Computed values

crystal	symmetry	case	method	remark	result	experimental value
Hf₂Si₂PI	P4mm, #99	-	PBE	-	lowest zone-centre optic mode frequency (negative when imaginary) 69.86 cm^-1	-
TiSi₂GeO₈	P1̄, #2	external pressure of 12 GPa	r2SCAN	doubtful	CBM effective mass 2.29 mₑ	-
MnFeSb	P4/nmm, #129	-	PBE	-	computed Eg 0.00 eV	-
CuTaO₃	Cmcm, #63	-	PBEsol	-	CBM effective mass 1.57 mₑ	-
Sn₂GeSiO₈	R3m, #160	-	rigid-ion Morse (force field)	-	lowest zone-centre optic mode frequency (negative when imaginary) -44.49 cm^-1	-
D022-TiGa3	I4/mmm	-	PBE	-	cell volume per atom 15.9 Å^3/atom	volume = 15.75 Å³/atom (diffraction)
Pb₂SnTe₄	Ama2, #40	-	MACE-MPA-0 (machine-learned potential)	without LO-TO splitting	highest-frequency Γ mode without LO–TO splitting 164 cm^-1	-
SnSi5C6	Cm	-1% biaxial strain in the (001) plane	SevenNet-l3i5 (machine-learned potential)	-	cell volume per atom 11.1 Å^3/atom	-
TaNbNi₂Al₄	Cm, #8	external pressure of 2.5 GPa	PBEsol	-	a-axis lattice constant 8.870 angstrom; b-axis length 3.749 angstrom; c lattice constant 7.530 angstrom; volumetric mass density 7.304 g/cc; average nearest-neighbour interatomic distance 2.634 angstrom; min. Ta–1NN distance 2.658 angstrom	-
PbBr2	P42/mnm	-	HSE06@PBE	-	computed Eg 3.26 eV	PbBr2 (Pnma): optical gap = 3.93 eV (8 K, two-photon excitation spectroscopy)
KRbH₂	P4/mmm, #123	-	PBEsol	without LO-TO splitting	highest-frequency Γ mode without LO–TO splitting 770 cm^-1	-
HfS₂	I4₁/amd, #141	-	PBE	-	lowest zone-centre optic mode frequency (negative when imaginary) 39.82 cm^-1	-
Cs₂LaYZn₂Te₆	C2/m, #12	-	HSE06	-	computed Eg 2.29 eV	-
SnCuBi₄Te₈	-	sheet	PBEsol	doubtful	vacuum work function 5.27 eV	-
Sb2SSeTe	-	sheet	PBE	-	lowest zone-centre optic mode frequency (negative when imaginary) 41.29 cm^-1	-
GeSiN₂O	Cm, #8	under biaxial strain of -1.5% in the (001) plane	PBE	-	a-axis lattice constant 5.602 angstrom; b-axis length 9.061 angstrom; c lattice constant 5.065 angstrom; volumetric mass density 3.739 g/cc; average nearest-neighbour interatomic distance 1.724 angstrom; min. Si–1NN distance 1.647 angstrom	-